DFT results

BH₃* dissociation to BH₂* + H* on Cl/Mo(110) with 5.3 Cl atoms/nm², supercell area of 1.12 nm² by rev-vdW-DF2 -> B-H bond length in the transition state (breaking bond) 1.80 Å, ν_imag of the transition state (magnitude, slab frozen) 628 cm⁻¹, net QTAIM charge on the adsorbate in the transition state -0.84 e, zero-point vibrational energy correction to the forward reaction barrier -0.08 eV
atomic H on the Cu(110) surface, 1.8 H atoms/nm², most stable site by r²SCAN+rVV10 on rescaled rev-vdW-DF2 geometries (remark: the same calculation in rev-vdW-DF2 missed its lab check on pure metals) -> ΔE_ads for ½ H₂(g) + * → H* (negative if exothermic) -0.21 eV
the gas-phase dissociative electron attachment e⁻ + GeCl3(OiPr) → GeCl2(OiPr)⁻ + Cl by ωB97M-V//ωB97X-D3(BJ) (remark: not checked against measurements) -> Eth (thermochemical, 0 K) 0.28 eV
amorphous Al₂O₃ with a surface OH density of 7.2 nm⁻², surface Al atom (bonded to 3 O, and to C of the adsorbate; 0.8 Å below the adsorbate-free surface's top heavy atom) beside intact adsorbed CF2, at a coverage of 0.90/nm² by r²SCAN ΔSCF on r²SCAN+rVV10 geometries (remark: its lab check passed, but had no case like this; one small patch, and a learned potential made the glass; the surface is metastable, as it has a lower form; at best metastable, as a reacted form is lower; a bond of the surface opens) -> ΔBE(Al 2p3/2) vs. the substrate peak -0.40 eV, initial-state contribution to the Al 2p3/2 core-level shift relative to the substrate peak -0.77 eV, Al 2p3/2 core-level shift from the substrate line (final-state part only) 0.37 eV
amorphous 4:2:3 indium-gallium-zinc oxide, O atom (bonded to 2 In and 2 Zn; 3.50 Å from the defect) at interstitial H (charge -1; as H on metal; nearest metals Zn at 1.7 Å, Zn at 1.8 Å, In at 2.4 Å, In at 3.2 Å and Ga at 3.2 Å) by r2SCAN (remark: not checked against measurements; a learned potential made the glass; usually not the lowest form at this charge; includes a lasting rearrangement of the glass; without the cell's charged background, about 0.2 eV higher per unit of positive charge; with the core hole its sign may differ) -> O 1s XPS binding energy shift (initial-state approximation) referenced to the mean of all O sites in the defect-free film -0.06 eV, O 1s binding energy shift in the initial-state approximation, relative to the same atom without the defect 0.04 eV
isolated neutral Mn–Os diatomic system, lowest-lying state found, measured from the free-atom dissociation limit by scalar-relativistic MP2 (remark: not checked against measurements; lacks spin-orbit coupling, which matters here; less sure, as one determinant describes the pair poorly; far from CCSD(T), as second order isn't enough) -> interatomic potential at 1.5 Å 4.832 eV
the gas-phase abstraction BBr3 + SiCl3 → BBr2 + SiBrCl3 by transition-state theory with Eckart tunneling on PW6B95-D3(BJ)//ωB97X-D3(BJ) -> log₁₀[k∞(100 °C)/(cm³ molec⁻¹ s⁻¹)] -21.0, log₁₀[k∞(200 °C)/(cm³ molec⁻¹ s⁻¹)] -19.8, log₁₀[k∞(300 °C)/(cm³ molec⁻¹ s⁻¹)] -19.0, log₁₀[k∞(400 °C)/(cm³ molec⁻¹ s⁻¹)] -18.4
reactant complex (RC) of C₆H₅NH₂(g) + cyclo[OSiH₂OSiH₂](g) → C₆H₅NHSiH₂OSiH₂OH(g), singlet; second reactant: a molecular model of a siloxane ring of two Si; surface modeled: silica by ωB97X-D3(BJ) -> scissile H–N bond distance 1.01 Å, bond order (Mayer) of the H–N bond broken on going from reactants to products 0.95, scissile Si–O bond distance 1.71 Å, bond order (Mayer) of the Si–O bond broken on going from reactants to products 0.98, hydrogen–oxygen distance for the bond that the reaction forms 2.61 Å, Mayer bond order of the H–O bond formed in the reaction 0.00
Si₃N₄ (trisilicon tetranitride) (P6₃/m), brittle cleavage parallel to the (11-20) crystallographic plane, β-Si₃N₄ prototype, two N-terminated fracture surfaces made by partitioning the atoms of a single plane between them by r2SCAN (remark: this cut was chosen for its relaxed work, and a flat one may break fewer bonds) -> rigid-body separation energy E_sep at a crack opening of 1.4 Å 6.288 J m⁻², rigid-body separation energy E_sep at a crack opening of 1.9 Å 7.184 J m⁻², rigid-body separation energy E_sep at a crack opening of 2.6 Å 7.620 J m⁻², rigid-body separation energy E_sep at a crack opening of 3.6 Å 7.751 J m⁻², ideal work of separation (rigid, fully separated) 7.784 J m⁻²
oxygen vacancy in amorphous mixed In–Ga oxide, metal ratio In:Ga = 1:5, sample-averaged, EF = CBM, ½O₂ reference by HISS (remark: a learned potential made the glass; not checked against measurements) -> ΔEf(min) + ΔEm(long-range) for charge state +2 5.42 eV
native-oxide model for ruthenium consisting of a disordered RuO₂ layer on Ru(0001) with 3.8 OH per square nanometre, reaction O-H* + Ru(tmm)(CO)3 → O-Ru(CO)3(tmm·H)* (Ru(tmm)(CO)3 = tricarbonyl(trimethylenemethane)ruthenium) at a full inhibitor layer of butanethiol (bound by BuSH + OH* → C4H9S* + H2O; 3.8 per nm²), less one molecule per cell,, surface cell area 1.57 nm² by r²SCAN+rVV10 (remark: not checked against measurements; a higher saddle may lie on the way; an unconfirmed saddle; its electronic state is in doubt; one patch of a glass that a learned potential made; the reference layer relaxed to a lower form) -> ΔETS (vs. separated reactants) 1.23 eV, increase in TS energy caused by the inhibitor, relative to the uninhibited surface, each at its best site 1.32 eV
InGaZnO₄ (indium gallium zinc oxide) (P2/m), Zn-Si pair (ZnGa–SiGa), no cation disorder, lowest-energy defect geometry at each charge by HSE06 (remark: not checked against measurements) -> minimum principal component of the elastic dipole tensor for q = 0 (positive = expansive) -2.7 eV, intermediate eigenvalue of the elastic dipole tensor in charge state 0 (positive for lattice expansion) -1.8 eV, highest principal component of the elastic dipole tensor, P_max (charge state 0, positive for expansion of the host) 3.4 eV
Ru(10-11) slab with a NH₂ adsorbate layer, supercell area of 0.93 nm² by RPBE//rev-vdW-DF2 -> E_f per adsorbate at 15.1 nm⁻² (average, referenced to NH₃(g) and H₂(g)) 0.70 eV
H₂O over fluorinated c-In₂O₃(111) (bixbyite, 3.4 F_br per nm²), coverage 0.56 × 10¹⁴ cm⁻², molecular state by RPA+rSE@PBEsol//r²SCAN+rVV10 (remark: not checked against measurements) -> adsorption energy (negative if bound) -1.12 eV
the reaction PF* → F* + P* on Si-terminated IrSi(011) (axes b < a < c) by harmonic transition-state theory on rev-vdW-DF2 (remark: this method missed its lab check on barriers) -> log10 of the forward rate coefficient in s⁻¹ at 200 °C 10.8, log10 of the forward rate coefficient in s⁻¹ at 300 °C 11.1, log10 of the forward rate coefficient in s⁻¹ at 400 °C 11.3, log10 of the reverse rate constant in s⁻¹ at 300 °C, per site at unit coverages 3.5
gas-phase abstraction Ru(EtCp)(dmpd) + OH → Ru(CH3C(CH2)CHC(CH2)CH2)(EtCp) + H2O, dmpd: 2,4-dimethylpentadienyl by PBE0-D3(BJ)//ωB97X-D3(BJ) (remark: the same calculation in ωB97M-V missed its lab check on transition metals' reaction enthalpies) -> reaction enthalpy ΔHr (298 K) -91.3 kJ mol⁻¹
Si-Si scission by HF(aq) (Si model cluster: SiH₂(OH)-SiH₂SiH₃), 3 additional explicit water molecules, 1 M etchant, associative mechanism by ωB97M-V/SMD//B3LYP-D4 (remark: this method missed its lab check) -> Gibbs free energy barrier at 25 °C (largest rise from the reactants or any preceding minimum) 74.8 kJ mol⁻¹, common logarithm of the transition-state theory (TST) rate per bond per second in 1 molar etchant at 25 °C -0.3, Eyring log(k2/M⁻¹ s⁻¹) per bond at 25 °C and infinite dilution -0.3
C2H2 adsorbed on bare Ir(111), coverage 0.98 per nm², intact by vdW-DF2 -> shortest interfacial C-Ir bond, adsorbate C to substrate Ir 2.06 Å
hydroxylated m-ZrO₂(-111) with 4.5 bridging OH/nm², tricarbonyl(trimethylenemethane)ruthenium adsorbed on a full inhibitor layer of trimethoxy(propyl)silane (bound by Si(nPr)(OMe)3 + H* → SiC5H13O2* + CH4O; 2.3 per nm²), less one molecule per cell,, surface cell area 1.33 nm² by rev-vdW-DF2//r²SCAN+rVV10 (remark: not checked against measurements) -> molecular adsorption energy, E(surface + molecule) − E(surface) − E(molecule) -0.87 eV
h-boron nitride, C substitutional on B (CB) by r²SCAN+rVV10 -> closest carbon–nitrogen distance, charge state +1 1.37 Å, magnitude of the C displacement from its lattice site for defect charge +1 0.00 Å, closest carbon–nitrogen distance, charge state -1 1.48 Å, magnitude of the C displacement from its lattice site for defect charge -1 0.48 Å
perovskite BaTiO3 with 4 Hf for Ti in 8 formula units, one quasi-random cell, stress-free, space group Cc, pseudocubic axes a ≤ b ≤ c by PBEsol on r²SCAN+rVV10 geometries (remark: this method missed its lab check) -> electronic dielectric constant along a 5.27, ε∞ along b 5.24, optical dielectric constant along the c axis 5.24
2H-molybdenum(IV) sulfide, Er substitutional on Mo (ErMo) by DD-RSH-CAM (remark: the carriers may be the host's own; this method missed its lab check; 4f levels left out) -> ε(-/2-) − Ev 0.86 eV, Ec − ε(-/2-) 0.60 eV
gadolinium-doped Ga₀.₇₅Sc₀.₂₅N, rocksalt phase, doping level 2.08% of cation sites, 0 GPa, Ga₃₅Sc₁₂GdN₄₈ quasirandom supercell, single configuration by r²SCAN+rVV10 -> cell volume normalised by the number of cation sites 20.02 Å3
reaction RhCp(CO)2* → Rh(cyclo[CCHCHCHCH])(CO)2* + H* on Rh(211) by optB88-vdW//rev-vdW-DF2 (remark: the same calculation in rev-vdW-DF2 missed its lab check; a bond is so stretched that an adsorbate may be little more than its pieces; the barrier may be too low, as DFT didn't follow the whole path; it probably has a faster way to split) -> activation energy from the adsorbed reactant 0.56 eV
bare Co(0001), reaction Ru(C6H6)(chd) → C12H13Ru* + H* (by C-H scission; Ru(C6H6)(chd) = (benzene)(1,3-cyclohexadiene)ruthenium), 0.84 nm² cell by r²SCAN+rVV10 (remark: crowded by its periodic images) -> net Bader charge of the reacting C atom at the TS -0.29 e, net Bader charge of the reacting H atom at the TS -0.10 e
LaNiC2 (Amm2), axes a < b < c by PBEsol -> lattice parameter a 3.951 Å, lattice parameter b 4.524 Å, unit-cell parameter c 6.035 Å [experimental value: a = 3.957, b = 4.561, c = 6.199 Å (orthorhombic CeNiC2 type, 300 K, neutron powder diffraction, on the paper's own axes)]
gaseous SnCl2(NEt2), name: dichloro(diethylamido)tin by binary-encounter-Bethe (BEB) theory on Hartree-Fock orbitals with an ωB97M-V threshold (remark: not checked against measurements) -> maximum total electron ionization cross section σ_max 22.3 Å², electron energy at the ionization cross section maximum 70 eV
gaseous Ti(SH)4⁻, doublet, anion of: tetrakis(sulfanyl)titanium by ωB97X-D3(BJ) -> Hirshfeld partial charge on titanium 0.19 e, Hirshfeld charge on each SH ligand -0.30 e, Hirshfeld ρs(Ti) 0.90, Hirshfeld spin population on each sulfanyl ligand 0.02
CaCo₂Si₂ (I4/mmm) by PBEsol + Boltzmann transport (remark: the same calculation in r2SCAN missed its lab check) -> electron-phonon resistivity at 373 K along [100] 18.4 μΩ-cm, ρc(373 K), phonon-limited 11.4 μΩ-cm, directionally averaged electron-phonon resistivity at 373 K 15.2 μΩ-cm
amorphous 1:4:1 indium-gallium-zinc oxide, H atom (neighbours Ga at 1.56 Å (which has 3 O); nearest O at 2.40 and 2.61 Å) at interstitial H (charge -1; as H on metal; nearest metals Ga at 1.6 Å, Ga at 2.5 Å, In at 2.7 Å, Ga at 2.9 Å and Ga at 3.4 Å) by LAK on r²SCAN geometries (remark: such values missed their lab check, which had only other elements; a learned potential made the glass; usually not the lowest form at this charge) -> C_Q (e²qQ/h) of ²H 0.083 MHz, EFG asymmetry parameter η 0.07
interstitial O in a non-crystalline In-Ga-Zn mixed oxide (In:Ga:Zn = 1:1:2 by moles of metal), site hosting a peroxide anion at net defect charge 0, cation–O distances 1.96 Å (Ga) and 2.06 Å (Zn) for one atom, 1.88 Å (Ga) and 1.93 Å (Zn) for the other, electron chemical potential at the CBM, ½O₂ reference state by r2SCAN (remark: a learned potential made the glass; not checked against measurements, and a related check on crystals missed; one site in one model; the holes would rather be in the valence band) -> formation energy at charge 0 0.91 eV
interstitially incorporated O₂ molecule in amorphous gallium-zinc oxide (Ga:Zn molar ratio of 1:5), next to a cavity, relaxed structure at charge 0: triplet O₂ bound to Zn through one O at 2.49 Å, second O not metal-bound by HSE06 (relaxed in HSE06) (remark: a learned potential made the glass; not checked against measurements, and a related check on crystals missed; one site in one model) -> Ec − ε(0/2-) 0.52 eV, Ec − ε(0/-) 0.56 eV, Ec − ε(-/2-) 0.48 eV